We ran r²SCAN on alpha-chromium and found that its highest zone-centre vibration of the computed cell is 300.8 cm⁻¹, its Poisson's ratio (Hill average) is 0.304, its longitudinal speed of sound in a polycrystal is 7.701 km/s, its transverse speed of sound in a polycrystal is 4.089 km/s and its elastic Debye temperature is 608.1 K. In the lab, Cr (Im-3m) shows a Poisson's ratio of 0.21 (polycrystal, 295 K), a longitudinal speed of sound of 6608 m/s (293 K), a transverse speed of sound of 4.005 km/s (polycrystal, 293 K) and a Debye temperature of 630 K (calorimetric, low-temperature limit). When InAlS3 in C2/m is calculated with r2SCAN+D3(BJ) (remark: without LO-TO splitting), the highest zone-center phonon frequency is 502 cm-1. When Au1 Ba1 Ca1 P1 in F-43m, #216 is calculated with GGA-PBEsol, the volume is 25.6 Å³/atom. We ran GGA-PBEsol on Cd5 S3 Te2 in C2, #5 and found that its formation energy is -0.52 eV/atom. We ran r²SCAN on orthorhombic MgSiN2 in Pna21 (+0.75% biaxial strain in the (100) plane) and found that its static dielectric constant is 8.5. As measured, unstrained MgSiN2 (Pna21) has a static permittivity of 9.5 (powder). When RbNiAsF6 in P3 (on the lattice of RbNiSbF6) is calculated with HSE, the net magnetic moment is 0.22 μB/atom. When Si2 Y1 Zn2 in C2/m, #12 is calculated with HSE (remark: doubtful: it includes the strain energy of another functional's geometry), the formation energy is -0.35 eV/atom. We ran vdW-DF-cx on Ag1 Ba4 Zn1 in P4/mmm, #123 and found that its volume is 40.1 Å³/atom.